First-principles data

We ran HSE06 on BeAg2SnTe3S [P1] and found that its heat of formation is -0.34 eV per atom.
We ran r²SCAN on Ba2CaUO6 [Fm-3m] and found that its heat of formation is -3.37 eV per atom. When Ba2CaUO6 (perovskite type) is measured, the formation enthalpy is -3295.8 kJ/mol (298.15 K, solution calorimetry).
When AgPdNiGa [Pmmm] is calculated with HSE06 (remark: doubtful: it includes the strain energy of another functional's geometry), the heat of formation is -0.28 eV per atom.
When Ni3AuCu2In2 [Amm2] is calculated with PBEsol, the heat of formation is -0.07 eV per atom.
We ran r²SCAN on TaV3Au8 [Immm] and found that its heat of formation is 0.03 eV per atom.
When Co2FeSi [Fm-3m] is calculated with HSE06, the heat of formation is -0.55 eV per atom. Experimentally, Co2FeSi (Fm-3m) has a formation enthalpy of -154 kJ/mol, or -0.398 eV/atom (powder, 298 K, high-temperature direct synthesis calorimetry).
We ran PET-OMAD-S (machine-learned potential) on ordered CdS0.4Se0.2Te0.4 [Cm] and found that its heat of formation is -0.50 eV per atom.
We ran LDA on C18H10Te4 [P-1] (remark: doubtful: it includes the strain energy of another functional's geometry) and found that its heat of formation is 0.22 eV per atom.
We ran r²SCAN+D3(BJ) on C6N4 [P-43m] and found that its heat of formation is 0.32 eV per atom.
When LuZrSi2 [Amm2] is calculated with HSE06, the heat of formation is -0.91 eV per atom.
When Fe7Ni [P2/m] is calculated with MACE-MPA-0 (machine-learned potential), the heat of formation is 0.01 eV per atom.
When Mo4Cr3WMn4Ga4 [P-43m] is calculated with SevenNet-l3i5 (machine-learned potential), the heat of formation is 0.00 eV per atom.
When Ta4ZnSnC2 [P-6m2] is calculated with r²SCAN, the heat of formation is -0.40 eV per atom.
We ran SevenNet-l3i5 (machine-learned potential) on ordered In0.5Sc0.5N [P-3m1] (P-3m1 ordered phase, 25% dissimilar pairs) and found that its heat of formation is -0.81 eV per atom.
When FeTi2Si2 [P4/mbm] is calculated with r²SCAN (remark: doubtful), the heat of formation is -0.66 eV per atom.
We ran PET-OMat-S (machine-learned potential) on TiTa2NiAl8 [Pmm2] and found that its heat of formation is -0.29 eV per atom.
When LaLu5IrTe2 [Amm2] is calculated with r²SCAN+SOC, the heat of formation is -0.85 eV per atom.
We ran r²SCAN+D3(BJ) on Cu2TiTe3 [P2_1/m] and found that its heat of formation is -0.45 eV per atom.
When AgYIn2I6 [R3] is calculated with r²SCAN, the heat of formation is -1.04 eV per atom.
We ran r²SCAN on ordered Ba1.5Sr1.5Sn0.5Ge1.5Pb [C2] and found that its heat of formation is -0.72 eV per atom.
When ordered Mg1.5Zn0.5InPN4 [P1] is calculated with PBEsol, the heat of formation is -0.68 eV per atom.
When AgNi6Au [P4/mmm] is calculated with PBEsol, the heat of formation is 0.15 eV per atom.
When Mg3Zn4STe6 [R3m] is calculated with PBEsol+D3(BJ) (remark: doubtful: it includes the strain energy of another functional's geometry), the heat of formation is -0.49 eV per atom.
We ran r²SCAN on LaRuPbSi [P21/m] and found that its heat of formation is -0.74 eV per atom.